First-principles data

[HSE06] MgZnTeSe in R3m: calculated electronic band gap = 2.10 eV
[HSE06] Cu2HgGeTeS3 in Cm: calculated electronic band gap = 0.85 eV
[HSE06] BiRhO3 in Cmcm: calculated electronic band gap = 1.98 eV; vs experiment: BiRhO3 (Pnma): band gap = 1.3 eV (powder, diffuse reflectance)
[HSEsol] CaScAl3O7 in P-1: calculated electronic band gap = 6.24 eV
[r²SCAN] Pb2P2S6 in P21/c: calculated electronic band gap = 2.57 eV; vs experiment: band gap = 2.57 eV
[G0W0 with spin-orbit coupling] AgBi5Se8 in F-43m: calculated electronic band gap = 1.18 eV
[r²SCAN] CaMgAl2Si2N6 in P1: calculated electronic band gap = 4.43 eV
[r²SCAN] Ta4Ni2Rh3Ir7 in P-4m2: calculated electronic band gap = 0.00 eV
[DD-r2SCANH with spin-orbit coupling] Mo9S26 in Cm: calculated electronic band gap = 1.97 eV
[r²SCAN] Ba2PtAu2 in C2/m: calculated electronic band gap = 0.00 eV
[GW (G0W0 from r2SCAN)] MgHfN2 in I41/amd, start: r²SCAN: calculated electronic band gap = 1.94 eV
[r²SCAN] NaB3N in P-3m1: calculated electronic band gap = 1.91 eV
[HSE06] CsCuHfS3 in Cmcm: calculated electronic band gap = 1.65 eV; vs experiment: band gap = 1.7 eV (powder, diffuse reflectance)
[r2SCAN+rVV10] Sb7Te in P3m1: calculated electronic band gap = 0.00 eV
[r²SCAN] Li2Ba6NF11 in P-3m1: calculated electronic band gap = 1.85 eV
[G0W0 with spin-orbit coupling] Pb2TiS4 in Pbam: calculated electronic band gap = 1.28 eV